Computed values

PBEsol run on HfNbCN (P4/mmm) finished: computed energy gap = 0.00 eV
PBE+D3(BJ) run on ordered GaSe0.875S0.125 (Cm) finished: computed E_g (direct) = 0.856 eV
LDA run on Ga2SeS (P3m1), As substituting for Se (site 2 of 2), 1 in 8 (remark: doubtful: it includes the strain energy of another functional's geometry) finished: energy of substitution = 1.52 eV
PBEsol run on ordered Hf0.5Zr0.5STe0.5Se0.5 (C2) finished: ρ = 4.711 g/cm³, ⟨d_NN⟩ = 2.469 Å, lattice constant a = 8.318 Å, lattice parameter b = 10.67 Å, cell parameter along the c axis = 8.585 Å, β (conventional cell) = 90.23 deg
PBE run on PbSbO2Br (I4mm), (100) surface, 3.9 Å film finished: ⟨d_NN⟩ = 2.323 Å, geometric slab thickness excluding atomic radii = 2.540 Å, smallest interatomic separation = 1.954 Å
optB88-vdW run on FeB-type hafnium monosilicide(1 0 0), 10.4 Å film finished: work function Φ = 3.10 eV
PBEsol run on InGaSb2 (P3m1) (remark: doubtful) finished: G_Hill = 23.69 GPa, VRH-averaged elastic modulus E = 60.63 GPa, C11 = 78.89 GPa, C12 = 31.45 GPa, C13 = 23.81 GPa, C33 = 97.18 GPa
PBE+D4 run on SrI2 (strontium diiodide) (Pnma), (1 0 0)-oriented surface, 6.3 Å film finished: CBM depth below vacuum = 2.42 eV
PBE run on GaInS3(10-10) (R32), 3.7 Å film finished: CBM depth below vacuum = 4.38 eV
PBEsol run on Sc2CS (R3m), V_Sc^{0} (13-fold site), 28-atom cell finished: computed largest energy gap near the Fermi level = 0.523 eV, computed HOMO-LUMO gap = 0.049 eV
HSE06 run on HfSSe, S_Se^{0} in a sheet, 36-atom cell finished: ionization energy = 6.44 eV
PBE run on WMg, (100)-oriented film, about 12 Å thick, with Li for the outermost Mg finished: DOS within ~0.2 eV of E_F = 0.744 states/eV per atom
vdW-DF-cx run on TiO2(B) (C2/m), (100) surface, 11.8 Å film finished: CBM depth below vacuum = 4.72 eV; vs expt.: TiO2 (phase not stated): electron affinity = 4.2 eV (approximate, solar cell photoanode)
r²SCAN+rVV10 run on TiSSe (P63mc), sheet, 1 layer finished: CBM depth below vacuum = 5.73 eV
PET-OMat-S (machine-learned potential) run on CrGeTe2(0 0 1) (Pnnm), 6.1 Å film finished: γ_surf = 0.43 J/m^2
PBEsol run on GeS, sheet finished: CBM depth below vacuum = 3.35 eV
LDA run on alpha-germanium(II) selenide, two-dimensional (2D) nanosheet, 3 layers finished: ionization energy = 4.78 eV; vs expt.: GeSe (orthorhombic (GeS-type, Pnma)): ionisation energy = 5.47 eV (photoemission)
AM05 run on CuZrSiAs (P4/nmm) finished: DOS within ~0.4 eV of E_F = 0.213 states/eV per atom
GFN1-xTB (tight binding) run on Ga5P4Sb (Cm) finished: atomic volume = 23.7 Å³/atom
revPBE run on hcp aluminium(10-10) (P6_3/mmc), 9.9 Å film finished: DOS within ~0.4 eV of E_F = 0.472 states/eV per atom
SevenNet-0 (machine-learned potential) run on Cd2ZnTe3 (Imm2), (100) surface, 8.9 Å film finished: γ_surf = 0.16 J/m^2
SevenNet-0 (machine-learned potential) run on Al5Cu4Ag(0 1 0) (Cm), 6.1 Å film finished: γ_surf = 0.96 J/m^2
PBEsol run on GaAl5N6(10-10) (P31m), 9.4 Å film finished: γ_surf = 2.40 J/m^2
PBEsol run on Ag (metallic silver) (R-3m), (11-20)-oriented surface, 4.3 Å film finished: work function Φ = 4.43 eV; vs expt.: Ag (Fm-3m): work function = 4.52 eV